Computed values

With DFT (PBE), we obtain for Al5 As3 P2 (R3m, rhombohedral) (remark: without LO-TO splitting) a top optical phonon of 441 cm-1.
Calculations on As2 Ba1 Ga2 Sr1 (Pm, monoclinic) with MACE-MPA-0 (machine-learned potential) (remark: without LO-TO splitting) yield a top optical phonon of 178 cm-1.
With RPBE, we obtain for S1 Sn2 Te1 (P4/mmm, tetragonal) (remark: without LO-TO splitting) a top optical phonon of 91 cm-1.
With DFT (PBE), we obtain for magnesium germanium nitride (R3̄m, rhombohedral) (uniaxial strain ∥ [0001]: +1.6%, transverse dimensions constant) (remark: without LO-TO splitting) a top optical phonon of 639 cm-1.
With SevenNet-0 (machine-learned potential), we obtain for Pb6 Se7 Sn1 (R3̄, rhombohedral) (remark: without LO-TO splitting) a top optical phonon of 122 cm-1.
With DFT (r2SCAN), we obtain for As1 Ga3 Sb2 (Imm2, orthorhombic) (remark: without LO-TO splitting) a top optical phonon of 254 cm-1.
As measured, unstrained GaSe (hexagonal layered (beta), P63/mmc) has a highest zone-centre phonon of 306.4 cm⁻¹ (single crystal, Raman scattering). Calculations on beta-gallium selenide (P6₃/mmc, hexagonal) (biaxial ε∥ = +1.6%, (0001) plane) with PET-MAD-S 1.6+D3(BJ) (machine-learned potential) (remark: without LO-TO splitting) yield a top optical phonon of 298 cm-1.
Calculations on Ti1 W1 (Pm3̄m, cubic) (biaxial ε∥ = -1%, (001) plane) with EAM (force field) (remark: without LO-TO splitting) yield a top optical phonon of 260 cm-1.
Measurements on unstrained La2O3 (P-3m1) find a highest zone-centre phonon of 408 cm⁻¹ (single crystal, Raman spectroscopy). Calculations on lanthanum oxide (P6/mmm, hexagonal) (biaxial ε∥ = -2%, (0001) plane) with DFT (PBEsol) (remark: without LO-TO splitting) yield a top optical phonon of 579 cm-1.
Calculations on Hf2 N2 S1 (P6₃/mmc, hexagonal) with revPBE (remark: without LO-TO splitting) yield a top optical phonon of 614 cm-1.
Calculations on Ag1 Na1 Sc2 Te4 (P4/mmm, tetragonal) with DFT (PBE) (remark: without LO-TO splitting) yield a top optical phonon of 226 cm-1.
With Stillinger-Weber (force field), we obtain for Cd2SeTe (Pmn21) (remark: without LO-TO splitting) a top optical phonon of 246 cm-1.
Calculations on orthorhombic iron diselenide (biaxial ε∥ = +1%, (010) plane) with SevenNet-l3i5 (machine-learned potential) (remark: without LO-TO splitting) yield a top optical phonon of 307 cm-1.
Calculations on Co1 Pd1 Pt2 Si4 (Pm, monoclinic) with PET-OMat-S (machine-learned potential) (remark: without LO-TO splitting) yield a top optical phonon of 422 cm-1.
With EAM (force field), we obtain for Co3Ag (P-6m2) (remark: without LO-TO splitting) a top optical phonon of 296 cm-1.
Calculations on Fe2CoPd (P4/mmm) with DFT-LDA (remark: without LO-TO splitting) yield a top optical phonon of 290 cm-1.